CdSb2 in I4122
functional: r2SCANh
volume: 31.9 Å³ per atom

BaSrSi (barium strontium silicide) in F-43m, cubic
functional: r2SCAN+rVV10
volume: 39.6 Å³ per atom

CaMnB4 (calcium manganese boride) in P4/mmm, tetragonal
functional: DFT-r2SCAN
volume: 10.8 Å³ per atom

Ca6FeN5 (calcium iron nitride) in Pnma, orthorhombic
functional: DFT-r2SCAN
volume: 17.0 Å³ per atom

ZnInAl2As3Se in R3m, rhombohedral
functional: DFT-HSE06
volume: 24.4 Å³ per atom

Tl2Pd5Se6 (thallium palladium selenide) in P4_2/mnm, tetragonal
functional: DFT-r2SCAN
volume: 24.9 Å³ per atom

Tl6Ti2O6S in P2_1/m, monoclinic
functional: r2SCAN+rVV10
volume: 21.4 Å³ per atom

tausonite (strontium titanate)
functional: r2SCANh
volume: 11.8 Å³ per atom
expt.: volume = 11.91 Å³/atom (diffraction)

Zn2Ni11O13 (zinc nickel oxide) in Immm, orthorhombic
functional: r2SCAN+U
volume: 9.2 Å³ per atom

ScZrN2 in P-3m1
functional: DFT-r2SCAN
volume: 11.7 Å³ per atom

Lu3BiMo2O12 (lutetium bismuth molybdenum oxide) in P-1, triclinic
functional: r2SCAN+U
volume: 12.7 Å³ per atom

CsB2C12 in P6/m, hexagonal
functional: DFT-r2SCAN
volume: 16.0 Å³ per atom

palladium dioxide (PdO2) in P-3m1, trigonal
functional: DFT-r2SCAN
volume: 11.8 Å³ per atom

HfTaIr2SnBi in P-4m2, tetragonal
functional: DFT-r2SCAN
volume: 20.9 Å³ per atom

CuBS2 in Pmc2_1, orthorhombic
functional: DFT-r2SCAN
volume: 14.2 Å³ per atom

difluorochloronium tetrafluoroborate ((ClF2)(BF4)) in Amm2, orthorhombic
functional: r2SCAN+rVV10
volume: 13.3 Å³ per atom
expt.: (ClF2)(BF4) (P21/c): volume = 13.72 Å³/atom (diffraction)